Calculated properties

Ti4C3N (space group R-3m); DFT (PBE) (remark: doubtful: it includes the strain energy of another functional's geometry); ΔHf: -1.12 eV atom⁻¹
zinc blende ZnS (space group F-43m); SevenNet-l3i5 (machine-learned potential); ΔHf: -0.82 eV atom⁻¹ [lab value: formation enthalpy = -205.98 kJ/mol (sphalerite, 298.15 K)]
CaPd2As2 (space group I4/mmm); DFT (PBE); ΔHf: -0.73 eV atom⁻¹
NbZrTa2Si8 (space group Amm2); DFT (r2SCAN); ΔHf: -0.38 eV atom⁻¹
BaCoSnTe4 (space group I-4); PET-OMat-S (machine-learned potential); ΔHf: -0.43 eV atom⁻¹
TiNbN2 (space group P4/mmm); DFT (r2SCAN); ΔHf: -1.53 eV atom⁻¹
trigonal GeSb4Te7; r²SCAN+rVV10; ΔHf: -0.12 eV atom⁻¹ [lab value: formation enthalpy = -135.32 kJ/mol (layered tetradymite-like, 298 K, silver-saturated, extrapolated from 455-505 K, EMF of galvanic cells)]
PbSiC2 (space group P3m1); DFT-LDA; ΔHf: 0.81 eV atom⁻¹
Ga2YN3 (space group Immm); DFT (PBE); ΔHf: -0.46 eV atom⁻¹
Ta2SnTiO8 (space group I-42m); DFT (PBE); ΔHf: -2.40 eV atom⁻¹
NaBiTe2 (space group R3m); DFT (PBE) (remark: doubtful: it includes the strain energy of another functional's geometry); ΔHf: -0.38 eV atom⁻¹
Ge5Si6C5 (space group Cm); DFT (r2SCAN) (remark: doubtful: it includes the strain energy of another functional's geometry); ΔHf: 0.46 eV atom⁻¹
CuGaAsCl (space group I2_12_12_1); DFT (r2SCAN) (remark: doubtful: it includes the strain energy of another functional's geometry); ΔHf: -0.36 eV atom⁻¹
spinel CdGa2O4 (space group Fd-3m); PW91; ΔHf: -1.67 eV atom⁻¹ [lab value: formation enthalpy = -1356 kJ/mol, or -2.007 eV/atom (298 K, Kubaschewski's thermochemical tables)]
InAlSb2 (space group R-3m); DFT-LDA; ΔHf: -0.02 eV atom⁻¹
Sb2Hf2O7 (space group Fd-3m); DFT (r2SCAN); ΔHf: -2.55 eV atom⁻¹
PbZrO3 (space group P4mm); revPBE (remark: doubtful: it includes the strain energy of another functional's geometry); ΔHf: -2.29 eV atom⁻¹
NbSnS3Se (space group P3m1); PBE+D3(BJ); ΔHf: -0.72 eV atom⁻¹
Sr2SnTiO6 (space group P4/mmm); DFT (PBE); ΔHf: -2.62 eV atom⁻¹
NbReP (space group Pnma); DFT (PBE); ΔHf: -0.55 eV atom⁻¹
LaCo2B2 (space group I4/mmm); DFT (PBE) (remark: doubtful: it includes the strain energy of another functional's geometry); ΔHf: -0.48 eV atom⁻¹
Ga4TeSe2S (space group P3m1); r²SCAN+D3(BJ) (remark: doubtful: it includes the strain energy of another functional's geometry); ΔHf: -0.62 eV atom⁻¹
BaNbAsO6 (space group P312); MACE-MPA-0 (machine-learned potential); ΔHf: -2.38 eV atom⁻¹
Ga5AlN6 (space group R3); WC (remark: doubtful: it includes the strain energy of another functional's geometry); ΔHf: -0.66 eV atom⁻¹
W3Nb2 (space group C2/m); PET-MAD-S 1.6 (machine-learned potential); ΔHf: -0.04 eV atom⁻¹
Ga2SbBr (space group Cm); r²SCAN+D3(BJ); ΔHf: -0.28 eV atom⁻¹
K3MoBr6 (space group Fm-3m); MACE-MPA-0 (machine-learned potential); ΔHf: -1.37 eV atom⁻¹
In3As2Sb (space group I-4m2); DFT (PBEsol); ΔHf: -0.14 eV atom⁻¹
BAl2N2As (space group I-4m2); DFT-LDA; ΔHf: -0.58 eV atom⁻¹
Cs2K3CuO2Te (space group P-4m2); DFT (PBEsol); ΔHf: -1.06 eV atom⁻¹
Pt4GeSi (space group C2/m); PET-OMat-S (machine-learned potential); ΔHf: -0.55 eV atom⁻¹
ZrSi3O8 (space group Fmm2); DFT (PBEsol); ΔHf: -2.95 eV atom⁻¹